Calculated properties

With GGA-PBEsol, we obtain for V$_3$Se (I-42m, #121) (under uniaxial strain of +3% in the [001] direction) a volume of 13.5 Å³ per atom.
With GGA-PBEsol, we obtain for Ti$_2$V$_2$C$_3$ (R3m, #160) a volume of 10.4 Å³ per atom.
With GGA-PBEsol, we obtain for WTiPt2 (Cmmm) a volume of 14.9 Å³ per atom.
With r2SCAN meta-GGA, we obtain for IrCuAl$_2$ (Cmme, #67) (at p = 3 GPa) a volume of 13.1 Å³ per atom.
With PBEsol+D3(BJ), we obtain for LaAu2Li2 (I4/mmm) (+1.6% biaxial strain in the (001) plane) a volume of 19.7 Å³ per atom.
With PET-OMAD-S (machine-learned potential), we obtain for CsScS2 (P63/mmc) a volume of 24.7 Å³ per atom.
Calculations on SrNiPdSi (P-6m2, #187) with SevenNet-0 (machine-learned potential) yield a volume of 20.1 Å³ per atom.
With r2SCAN meta-GGA, we obtain for YGaBr$_6$ (Fm-3m, #225) a volume of 37.4 Å³ per atom.
Calculations on Sc2TiZnN (P4/mmm) (-1.5% uniaxial strain along [001]) with GGA-PBEsol yield a volume of 15.2 Å³ per atom.
Calculations on PtSi2 (Pnnm) with r2SCAN meta-GGA yield a volume of 16.0 Å³ per atom.
In experiments on unstrained MnCoSi (Pnma), the volume is 12.34 Å³/atom (diffraction). With GGA-PBEsol, we obtain for TiNiSi-type MnCoSi (under uniaxial strain of +2% in the [010] direction) a volume of 11.5 Å³ per atom.
With r2SCAN meta-GGA, we obtain for Sn$_4$GeSiC$_2$ (Pm, #6) a volume of 22.5 Å³ per atom.